When KSi3VO9 in P-6c2 is calculated with PBE+U, the maximum local spin moment is 0.000 μ_B.

In the lab, ZnSnO3 (R-3) shows an optical gap of 3.7 eV (at an unstated temperature, by optical absorption). When ilmenite-type ZnSnO3 in R-3 is calculated with r2SCAN, the calculated bandgap energy is 1.88 eV.

When TaN (tantalum nitride) in P6_3/mmc (with the lattice vectors of ZrN) is calculated with LDA+SOC, the D(E) averaged from about 0.2 eV below to about 0.2 eV above E_F is 0.284 states/eV per atom.

When HfSe2 (hafnium selenide) in Pa-3 (P = 2 GPa) is calculated with LDA, the enthalpy relative to the 1T phase is 291.2 meV/atom.

We ran PET-OMAD-S (machine-learned potential) on Ta2NbP3 (tantalum niobium phosphide) in P-6m2 and found that its E_f is -1.04 eV atom⁻¹.

We ran PBE on ordered CuIn0.5Al0.5Se2 in P-3m1 (remark: doubtful) and found that its elastic constant C12 is 26.83 GPa.

When AgBaTeF in P4/nmm is calculated with PBE, the cell volume per atom is 25.6 Å3/atom.

Experiment gives LiGaO2 (Pna21) a volume of 10.75 Å³/atom (diffraction). When LiGaO2 (lithium gallium oxide) in I4_1/amd is calculated with TPSS, the cell volume per atom is 8.8 Å3/atom.

When Pb2AsVO6 in Pmm2 is calculated with PBEsol, the magnetization M is 0.04 μB per atom.

We ran PBE on cubic Laves phase Ir2Sr and found that its D(E) averaged from about 0.2 eV below to about 0.2 eV above E_F is 1.077 states/eV per atom.

Experimentally, CuCl (F-43m) has a volume of 19.90 Å³/atom (diffraction). We ran PBEsol on γ-CuCl (initially cubic ZB) and found that its cell volume per atom is 18.5 Å3/atom.

We ran LDA on orthorhombic FeSe in Cmme (+1.5% biaxial strain in the (001) plane) and found that its D(E) averaged from about 0.4 eV below to about 0.4 eV above E_F is 0.732 states/eV per atom and its maximum local spin moment is 1.758 μ_B.

We ran LDA on a two-dimensional crystal of WVS2Se2 (with the lattice vectors of NbWS2Se2) and found that its D(E) averaged from about 0.2 eV below to about 0.2 eV above E_F is 0.536 states/eV per atom.

When Zr5CN4 in I4/m is calculated with PBEsol (remark: doubtful: it includes the strain energy of another functional's geometry), the E_f is -1.79 eV atom⁻¹.

When TiV2NbSi8 (titanium vanadium niobium silicide) in Pmm2 is calculated with MACE-MPA-0 (machine-learned potential), the B_0 is 145 GPa.

When R-Nb2O5 in C2/m (+1.5% uniaxial strain along [010]) is calculated with PBEsol, the distance from niobium to the furthest atom in its first coordination sphere is 2.169 Å and the mean transverse strain ε_trans is -0.441 %.

When intermetallic TiTa in P3m1 (P = 6 GPa) is calculated with PBEsol, the a-axis lattice constant is 2.856 Å, the lattice parameter c is 14.29 Å, the mass density is 11.30 g/cm^3, the average nearest-neighbor distance is 2.835 Å, the minimum first-shell distance around Ta is 2.856 Å and the distance from tantalum to the furthest atom in its first coordination sphere is 2.992 Å.

In experiments on HfTiO4 (Pbcn), the density is 7.21 g/cm³. We ran PBEsol on HfTiO4 in Pmmn and found that its a-axis lattice constant is 3.447 Å, its lattice parameter b is 3.487 Å, its lattice parameter c is 10.22 Å, its mass density is 7.846 g/cm^3, its average nearest-neighbor distance is 1.975 Å and its minimum first-shell distance around O is 1.937 Å.

When CuCo2AlO4 (copper cobalt aluminum oxide) in C2/m (-1.5% isotropic strain within the (001) plane) is calculated with PBEsol, the cell volume per atom is 9.7 Å3/atom.

When ordered W0.5Mo0.5N in P3m1 is calculated with LDA, the total density of states (TDOS) at E_F is 0.337 states/eV per atom.

When hcp La in P63/mmc (-1.6% biaxial strain in the (0001) plane) is calculated with PET-OMat-S (machine-learned potential), the lowest zone-centre optic mode frequency (negative when imaginary) is 19.55 cm⁻¹.

When AgAlMo2O8 in P2 is calculated with PBE, the calculated bandgap energy is 1.03 eV.

When Sr2TiSnO6 in Fm-3m (+1% biaxial strain in the (001) plane) is calculated with PBEsol (remark: doubtful), the m_e* is 2.88 m_0.

When SnVAs2Cl2 in P2/m (P = 0.5 GPa) is calculated with rVV10, the magnetization M is 0.14 μB per atom.